crystal & space group & functional & result & lab value \\
\hline
LiAgCuBr₄ & Imma & r²SCAN+rVV10 & electron effective mass along [001] 0.54 m₀; electron effective mass along [010] 0.85 m₀; electron effective mass me* along the a direction 1.1 m₀ & - \\
YTi₄Ir₅ & P4/mmm & r²SCAN & N(EF) 0.81 per eV per atom & - \\
KVPS₅ & C2/m & r²SCAN+rVV10 & mean Bader basin volume V_Bader of K 21.7 Å³; mean Bader basin volume V_Bader of V 9.2 Å³; mean Bader basin volume V_Bader of P 10.0 Å³; mean Bader basin volume V_Bader of S 29.5 Å³ & - \\
Y₃MgIn & Cmcm & r²SCAN & ρλ along the worst axis 41.7 ×10⁻¹⁶ Ω m²; spin polarisation of the current 16 % & - \\
YNi₄ZnGa₂ & R3̄m & r²SCAN & real permittivity ε′ at 633 nm -7.8; imaginary part of the dielectric constant at a wavelength of 633 nm 14 & - \\
SrRhCuZn & R3m & r²SCAN & Drude plasma energy ħΩ_p 4.50 eV; root mean square (RMS) electron velocity on the Fermi surface 6.71 ×10⁵ m/s; ρ0 × λ 16.9 ×10⁻¹⁶ Ω m²; smallest intraband plasma frequency 3.17 eV; highest plasma frequency ωp in any direction 5.03 eV; resistivity–mean free path product along the best axis 13.7 ×10⁻¹⁶ Ω m² & - \\
CeMgPN & R3̄m & r²SCAN & in-plane (ab) electron effective mass 24 m₀; electron effective mass along [001] 7.5 m₀ & - \\
Sc₂BiSe & R3m & r²SCAN & unscreened Drude plasma frequency ħω_p 2.78 eV; minimum principal-axis bare plasma energy ħω_p,min 1.77 eV; position of the lowest plasmon resonance 16.29 eV; interband absorption onset energy 0.42 eV; solar absorptance αs (opaque) 54 %; visible light transmittance of a 10 nm film 30 % & - \\
Y₂Ni₃Ge & R3̄m & r²SCAN & absorptive part of the interband relative permittivity at 0.5 eV 73; absorptive part of the interband relative permittivity at 0.75 eV 64; absorptive part of the interband relative permittivity at 1 eV 29; absorptive part of the interband relative permittivity at 1.25 eV 27; absorptive part of the interband relative permittivity at 1.5 eV 23; absorptive part of the interband relative permittivity at 2 eV 13 & - \\
C18H16N2O2S2 & P-1 & r²SCAN+rVV10 & average net Bader charge per C atom 0.20 e; average net Bader charge per H atom 0.06 e; average net Bader charge per O atom -1.12 e; average net Bader charge per N atom -1.22 e; average net Bader charge per S atom 0.08 e & - \\
Ba₃Mg₇Ag₄ & C2/m & r²SCAN & 5d-projected local density of states at the Fermi level per eV per barium atom 1.21; 4d-projected local density of states at the Fermi level per eV per silver atom 0.029 & - \\
CaY₂Al₂ & P4/mbm & r²SCAN & absorptive part of the interband relative permittivity at 0.5 eV 31; absorptive part of the interband relative permittivity at 0.75 eV 39; absorptive part of the interband relative permittivity at 1 eV 36; absorptive part of the interband relative permittivity at 1.25 eV 25; absorptive part of the interband relative permittivity at 1.5 eV 28; absorptive part of the interband relative permittivity at 2 eV 12 & - \\
Ca₂MgPd₅Ga₂ & P4/mbm & r²SCAN & V/N 17.9 Å3/atom & - \\
Zr₃TaV₈ & R3m & r²SCAN & shortest V–V distance 2.54 Å; dNN(Zr–V) 2.95 Å; dNN(Ta–V) 2.96 Å & - \\
Cs2NpBr6 & Fm-3m & r²SCAN+rVV10 & E_f -1.94 eV atom⁻¹ & formation enthalpy -1682 kJ/mol (298.15 K, selected value of the NEA critical review) \\
MgRh14Ir & P4/mmm & r²SCAN & Drude plasma energy ħΩ_p 5.93 eV; root mean square (RMS) electron velocity on the Fermi surface 4.12 ×10⁵ m/s; ρ0 × λ 6.47 ×10⁻¹⁶ Ω m²; smallest intraband plasma frequency 5.50 eV; highest plasma frequency ωp in any direction 6.13 eV; resistivity–mean free path product along the best axis 6.21 ×10⁻¹⁶ Ω m² & - \\